Computed values

At the GGA-PBEsol level, Pb6ZnSTe6 [R3m] (remark: without LO-TO splitting) shows a highest optical phonon frequency at Γ of 188 1/cm.
At the PBEsol+DMFT level, Ru2MnGa [No. 225] (fixed Co2MnGa cell) shows a highest long-lived on-site d-electron moment in the paramagnetic (PM) phase of 2.464 Bohr magnetons and an instantaneous d-shell moment (maximum over sites) of 2.858 Bohr magnetons.
According to GGA-PBEsol, HgGe2ZnTe4 [No. 12] has an elastic Debye temperature θD of 193.8 K.
According to r²SCAN, KSrRhF6 [No. 149] has a unit-cell parameter a of 5.843 Å, a unit cell dimension c of 5.045 Å, a density of 3.825 g/cm^3, a nearest-neighbor distance averaged over all atoms of 2.104 Å, a smallest first-neighbour distance of potassium of 2.508 Å and a longest K–neighbour distance in the first coordination sphere of 2.508 Å.
When unstrained NbSe2 (P63/mmc) is measured, the band gap is 0 eV (a metal, no gap). At the mBEEF level, 2H-NbSe2 [No. 194] ((0001) plane strained biaxially by +4.5%, remaining dimensions unchanged) shows a calculated energy gap of 0.00 eV.
At the revPBE0 level, Sn4PbSeTe4 [No. 8] shows a mixing energy relative to Pb5SeTe4 and Sn5SeTe4 in the C2/m structure of -8.752 meV per atom.
At the MACE-MPA-0+D3(BJ) (machine-learned potential) level, Sc2S3 [C2/m] (remark: without LO-TO splitting) shows a highest optical phonon frequency at Γ of 377 1/cm.
At the GGA-PBEsol level, Mg3ZnO4 [R-3m] (-0.5% uniaxial strain along [0001]) shows an atomic volume of 9.4 Å³ per atom.
At the WC level, HfTaNb2C4 [No. 65] shows an average DOS within approximately ±0.2 eV of the Fermi level of 0.339 states/eV per atom.
According to r²SCAN, RbClF6 [R-3m] has a lowest optical-branch frequency at the BZ center (negative for an imaginary mode) of -38.67 1/cm, a relative permittivity εr (electronic contribution, averaged over directions) of 2.392, a static refractive index n(0) averaged over directions of 1.547 and a birefringence Δn (ne − no) of 0.031.
According to r2SCAN+rVV10, Sc6Sn2C [No. 164] has an atomic volume of 20.5 Å³ per atom.
At the HSE06 level, SrHg2In2 [I4/mmm] shows a calculated energy gap of 0.00 eV.
At the GGA-PBEsol level, SrRuIrSe6 [No. 149] (remark: without LO-TO splitting) shows a highest optical phonon frequency at Γ of 223 1/cm.
According to rSCAN, TiAuAl [No. 216] (fixed HfAuAl cell) has a calculated direct gap Eg,dir of 0.884 eV.
At the GGA-PBEsol level, PdSn [No. 194] shows a lowest optical-branch frequency at the BZ center (negative for an imaginary mode) of 110.2 1/cm.
According to PET-OMat-S (machine-learned potential), Mg2Cd3SeS4 [Cm] has a formation energy from the elements of -0.93 eV per atom.